We ran r²SCAN on YbClF in P4/nmm, tetragonal (at 600 K) and found that its median phonon group velocity (heat-carrying modes, κ_max direction) is 1.6 km s⁻¹ and its median phonon lifetime (heat-carrying modes, κ_max direction) is 2.2 ps.
When Ba2InO3Br in P4/nmm (at 300 K) is calculated with r²SCAN, the median phonon group velocity (heat-carrying modes, κ_max direction) is 1.7 km s⁻¹ and the median phonon lifetime (heat-carrying modes, κ_max direction) is 5.6 ps.
We ran r²SCAN on Cs4K2CuSi2O8 in P42/mnm and found that its ΔE_hull is 0.0 meV/atom, its cohesive energy is 4.54 eV atom⁻¹ and its mass per unit volume is 4.26 g/cm³.
When struvite-type RbMgAsO4·6H2O is calculated with r2SCAN and r2SCAN+rVV10 (remark: has imaginary modes), the ε∞ is 2.33, the n is 1.53, the linear birefringence is 0.001, the sub-gap reflectivity R is 0.043, the electronic contribution to the polarizability is 17.7 Å³ per formula unit and the highest polar LO phonon frequency is 3559 cm^-1.
We ran r²SCAN on PbMgF6 in R-3, rhombohedral and found that its volume per atom is 13.7 Å³ per atom. When it is measured, the volume is 13.88 Å³/atom (diffraction).
When Zr3Pd4Bi2Sb2 in I-42m, tetragonal is calculated with HSE06 + SOC, the ni(600 K) is 4.4e+16 cm^-3 and the ni(900 K) is 1.3e+18 cm^-3.
We ran r²SCAN on SrCa5O6 in C2/m, monoclinic and found that its low-frequency dielectric constant is 15.4.
We ran r²SCAN on ZnP3 in Pmmn, orthorhombic (at 600 K) and found that its phonon frequency below which 50% of the heat is carried for a grain size of 100 nm is 80 cm^-1 and its phonon frequency below which 90% of the heat is carried for a grain size of 100 nm is 178 cm^-1.